| crystal | space group | system | functional | remark | result | measured |
|---|---|---|---|---|---|---|
| tetragonal Ba5Ga | P4/mmm | - | PBEsol | - | C33 14.56 GPa; C44 8.71 GPa; direction-averaged Drude plasma frequency 2.351 eV; unscreened plasma energy in the basal plane 2.486 eV; intraband plasma energy for polarisation parallel to the c axis 2.054 eV; product of resistivity and electron mean free path, averaged over directions 23.36 10⁻¹⁶ Ω m² | - |
| LaCo2SiGe | I4mm | - | PET-OMat-S (machine-learned potential) | - | polycrystalline shear modulus in the Voigt-Reuss-Hill approximation 62.19 GPa; Hill Young's modulus E_H 156.4 GPa; C11 196.4 GPa; C12 64.33 GPa; C13 82.99 GPa; C33 126.6 GPa | - |
| cubic AgRhCuSi | F-43m | - | HSE06 | - | enthalpy of formation -0.15 eV per atom | - |
| tetragonal PbNb2GaSb2 | P-4m2 | - | MS2 | doubtful: it includes the strain energy of another functional's geometry | enthalpy of formation -0.22 eV per atom | - |
| monoclinic Al2BiSbTe4 | P2/m | under 3 GPa | HSEsol | - | wavenumber of the lowest-lying optical phonon at the Brillouin zone centre (negative if imaginary) -40.17 cm-1 | - |
| hafnon (HfSiO4) | - | - | LDA | - | atomic volume 10.6 Å^3/atom | volume 10.73 Å³/atom (diffraction) |
| cubic Sr3GeO5 | P-43m | - | rigid-ion Morse (force field) | - | atomic volume 17.4 Å^3/atom | - |
| tetragonal ZrPd2Au | I4/mmm | - | LDA | without LO-TO splitting | highest-frequency Γ mode without LO–TO splitting 188 cm-1 | - |
| monoclinic SnSi5 | P2/m | keeping the GeSi5 lattice | r2SCAN | - | mean nearest-neighbour distance 2.333 Å; Sn-site bond length averaged over the 4 nearest neighbours 2.536 Å | - |
| rhombohedral Ba2PdCuAl6 | R-3m | - | r²SCAN+rVV10+SOC | - | enthalpy of formation -0.38 eV per atom | - |
| tetragonal ZrNi2Si2 | I4/mmm | under 7.5 GPa | PET-OMAD-S (machine-learned potential) | - | polycrystalline shear modulus in the Voigt-Reuss-Hill approximation 75.30 GPa; Hill Young's modulus E_H 200.8 GPa; C11 269.0 GPa; C12 141.2 GPa; C13 176.3 GPa; C33 286.9 GPa | - |
| rhombohedral Rb2AuCl | R-3m | - | SevenNet-0+D3(BJ) (machine-learned potential) | doubtful: it relaxed to a cell whose proportions differ from the given one's by over 8%; without LO-TO splitting | highest-frequency Γ mode without LO–TO splitting 113 cm-1 | - |